Simulation summary

According to PBEsol, AgMg2GaSe4 in No. 121 has a n_avg (long-wavelength limit, mean over directions) of 2.550.

At the PET-OMat-S (machine-learned potential) level, CdSc2S4 in No. 111 (remark: without LO-TO splitting) shows a highest optical phonon frequency at Γ of 333 cm⁻¹.

According to PET-OMat-S (machine-learned potential), CaNi4GeP2 in P4/mmm has an E_form of -0.62 eV per atom.

At the HSE06 level, RuPtO4 in No. 65 (remark: doubtful: the cells may be in different spin or electronic states, so their differences needn't come from the stated change) shows a DOS near EF (about ±0.4 eV) of 0.234 states/eV per atom.

According to r²SCAN, InAl4P5 in Imm2 (+2.25% shear strain between [100] and [001]) (remark: without LO-TO splitting) has a highest optical phonon frequency at Γ of 452 cm⁻¹.

According to PBEsol, wurtzite ZnSe (at p = 3 GPa) has a mean atomic volume of 21.5 Å³/atom. Experimentally, ZnSe (P63mc) at ambient pressure has a volume of 22.39 Å³/atom (diffraction).

At the M06-SX level, AgTlTe in No. 63 (remark: doubtful: it includes the strain energy of another functional's geometry) shows a relative energy vs. the Pnma polymorph of -7.80 meV atom⁻¹.

According to r²SCAN, IrPdCuGa in F-43m (+1% biaxial strain in the (001) plane) has a density ρ of 13.24 g/cc, an average nearest-neighbor distance ⟨dNN⟩ of 2.601 Å, a shortest Cu–X distance (X in the first shell) of 2.601 Å, a longest Cu bond length in the first coordination shell of 2.601 Å and a strain along the (001) plane normal of -1.343 %.

According to HSEsol, Sn5GeSi4C2 in No. 8 (+2% (001) biaxial strain, out-of-plane dimension fixed) has a calculated bandgap of 0.00 eV.

At the r²SCAN level, NbOsRh2 in No. 12 shows a DOS near EF (about ±0.4 eV) of 0.669 states/eV per atom and a frequency of the highest optical mode at Γ in the computed cell of 234.2 cm⁻¹.

According to PBEsol, Ga5P3Sb2 in R3m (+1.6% uniaxial strain along [11-20]) has a mean atomic volume of 23.5 Å³/atom.

At the PBEsol level, ScZn2SbSO5 in P1 shows a static dielectric constant ε0 of 19.3.

According to r2SCAN+D4, Cu2GaBS4 in No. 82 has a static dielectric constant ε0 of 9.4.

According to PBEsol+SOC, InTe-II has a calculated bandgap of 0.00 eV. In experiments on InTe (I4/mcm), the band gap is 0.22 eV (polycrystal, optical absorption).

According to r²SCAN, MgCu2SiS4 in Pmn21 (+1.5% biaxial strain in the (001) plane, other dimensions held) has an elastic strain energy of 4.639 meV atom⁻¹ and an average in-plane stress (σxx + σyy)/2 (tensile > 0) of 2.575 GPa.

According to PBEsol, ZrZn7 in No. 225 has a bulk elastic modulus of 89 GPa.

At the SOGGA level, MgGe3S2Se2 in No. 166 shows a directionally averaged hole effective mass (harmonic mean) of 0.242 mₑ.

At the r²SCAN level, MgO in Fm-3m shows a mean phonon thermal conductivity κph at a temperature of 300 K of 58.81 W/m·K and a mean phonon thermal conductivity κph at 300 K, excluding phonon-isotope scattering of 67.44 W/m·K. When MgO (Fm-3m) is measured, the thermal conductivity is 36 W/(m K) (filler material).

At the HSE06 level, BaTlO6I in No. 149 shows a mean atomic volume of 16.7 Å³/atom.

According to r2SCAN+D3(BJ), 4H-SnS2 (uniaxial strain ε = -3.6% along [11-20]) has a mean transverse strain ε_trans of 0.882 %.

At the CHGNet 0.3.0 (machine-learned potential) level, tetragonal BaO2 in No. 139 (uniaxial strain ε = +1.5% along [110]) shows a mean atomic volume of 17.5 Å³/atom. Experiment gives unstrained BaO2 (I4/mmm) a volume of 16.52 Å³/atom (diffraction).

According to HSE06, Ba2InO3F in No. 129 has a density ρ of 6.245 g/cc, an average nearest-neighbor distance ⟨dNN⟩ of 2.338 Å, an a-axis length of 4.172 Å, a c of 13.95 Å and a ⟨d⟩ from the In site to its 5 NNs of 2.114 Å.

According to LDA (VWN), Pb3SnS4 in No. 38 (+1.6% (001) biaxial strain, out-of-plane dimension fixed) has a calculated bandgap of 0.89 eV.

At the MACE-MPA-0 (machine-learned potential) level, Pd2PtSn in No. 123 ((001) in-plane biaxial strain of -3%) (remark: without LO-TO splitting) shows a highest optical phonon frequency at Γ of 204 cm⁻¹.